Task: estimate the r2SCAN+D3(BJ) result for Y2ScIn2 (P4/mbm).
Answer: average volume per atom 27.0 Å³ per atom

Q: What does PBEsol give for BaPdGe2 (R-3m)?
A: The average volume per atom is 23.1 Å³ per atom.

Q: What does PBEsol give for Mo2GaC MAX phase?
A: The average volume per atom is 13.0 Å³ per atom.

Q: What does HSE06 give for SrScAgSeTe2 (Cmcm)?
A: The average volume per atom is 27.3 Å³ per atom.

Task: estimate the HSE06+D3 result for H2HgNCl (Pmma).
Answer: average volume per atom 15.1 Å³ per atom

Experimentally, Mg2SiO4 (Fd-3m) has a volume of 9.36 Å³/atom (diffraction).
Q: What does SevenNet-0+D3(BJ) (machine-learned potential) give for dimagnesium silicate (Mg2SiO4) (Fd-3m)?
A: The average volume per atom is 9.5 Å³ per atom.

Task: estimate the r2SCAN result for Co3CuAl4 (P4/mmm).
Answer: average volume per atom 11.7 Å³ per atom

Task: estimate the PBEsol result for Cu8GaSiGe (Imm2).
Answer: average volume per atom 12.4 Å³ per atom

Experiment gives CaRuO3 (Pnma) a volume of 11.29 Å³/atom (diffraction).
Q: What does r2SCAN give for CaRuO3 (Pnma)?
A: The average volume per atom is 11.3 Å³ per atom.

Q: What does r2SCAN give for ZrAu (P4/mmm)?
A: The average volume per atom is 19.6 Å³ per atom.

Task: estimate the PET-MAD-S 1.6 (machine-learned potential) result for LaPt2ZnSi (P4/nmm).
Answer: average volume per atom 18.7 Å³ per atom

Task: estimate the r2SCAN result for Ti8Ta (I4/mmm).
Answer: average volume per atom 17.4 Å³ per atom

Task: estimate the PBEsol result for TiTaSe4 (C2/m).
Answer: average volume per atom 23.7 Å³ per atom

Q: What does HSE06 give for CoNi3 (R-3m) (remark: doubtful: the cell isn't fully relaxed)?
A: The average volume per atom is 11.1 Å³ per atom.

Q: What does MACE-MPA-0 (machine-learned potential) give for In3GaAs4 (Pm-3m)?
A: The average volume per atom is 22.4 Å³ per atom.

Task: estimate the PET-OMat-S (machine-learned potential) result for Co2Ni3 (I4/mmm).
Answer: average volume per atom 10.8 Å³ per atom

Q: What does AM05 give for Zn2Sn2BiAsSb2 (P1)?
A: The average volume per atom is 31.2 Å³ per atom.

Q: What does PET-OMat-S (machine-learned potential) give for Sc4BiTe2Se (I4/mmm)?
A: The average volume per atom is 24.9 Å³ per atom.

Task: estimate the PBEsol result for In3Al2P4As (Cm).
Answer: average volume per atom 23.8 Å³ per atom

Task: estimate the MACE-MPA-0 (machine-learned potential) result for CaNi2AlGa (F222).
Answer: average volume per atom 16.9 Å³ per atom

Task: estimate the HSE06 result for K4ZnSb2 (R-3m).
Answer: average volume per atom 43.5 Å³ per atom

Task: estimate the PBEsol result for BaMg5Ni2 (C2/m).
Answer: average volume per atom 21.9 Å³ per atom

Task: estimate the r2SCAN result for NaLuPo2 (R-3m).
Answer: average volume per atom 33.1 Å³ per atom

Q: What does MACE-MPA-0+D3(BJ) (machine-learned potential) give for Ca2CdI6 (P-31m)?
A: The average volume per atom is 38.6 Å³ per atom.